Simulation summary

[DFT-LDA] VInO₄ (Cmcm): mean atomic volume = 13.0 Å^3/atom; vs expt.: volume 13.53 Å³/atom (diffraction)
[DFT (PBE)] ordered ZnS₀.₄Se₀.₂Te₀.₄ (Imm2): mean atomic volume = 24.3 Å^3/atom
[MACE-MPA-0 (machine-learned potential)] AlScY₂O₆ (R3): mean atomic volume = 11.9 Å^3/atom
[DFT (PBE)] 2H-Si: mean atomic volume = 20.4 Å^3/atom; vs expt.: Si (Fd-3m): volume 20.02 Å³/atom (298 K, diffraction)
[DFT (PBE)] CdAgSb (F4̄3m): mean atomic volume = 24.9 Å^3/atom
[MACE-MPA-0 (machine-learned potential)] KRbSn2O3 (R-3m): mean atomic volume = 24.5 Å^3/atom
[DFT (PBEsol)] Sc3In2N5 (I4/mmm): mean atomic volume = 11.8 Å^3/atom
[PET-OMat-S (machine-learned potential)] V3CN2 (P-3m1): mean atomic volume = 8.9 Å^3/atom
[SCAN] Zr₄CuLiSb₆ (I4̄2m): mean atomic volume = 22.1 Å^3/atom
[DFT (PBE)] HfTiSi2 (Pmc21): mean atomic volume = 16.2 Å^3/atom
[DFT (PBE)] K3BiS4 (Cmc21): mean atomic volume = 31.1 Å^3/atom
[DFT (PBE)] ordered K₀.₅Na₀.₅AuS (Amm2): mean atomic volume = 27.8 Å^3/atom
[DFT-LDA] MnFe3B2 (Fmm2): mean atomic volume = 8.2 Å^3/atom
[DFT (PBE)] BiAgO₂ (Pmc2₁): mean atomic volume = 16.8 Å^3/atom
[DFT (PBE)] LuYLa₆O₁₂ (R3̄): mean atomic volume = 17.5 Å^3/atom
[DFT-LDA] Ge₂Ga₂Te₅ (P3̄m1): mean atomic volume = 25.8 Å^3/atom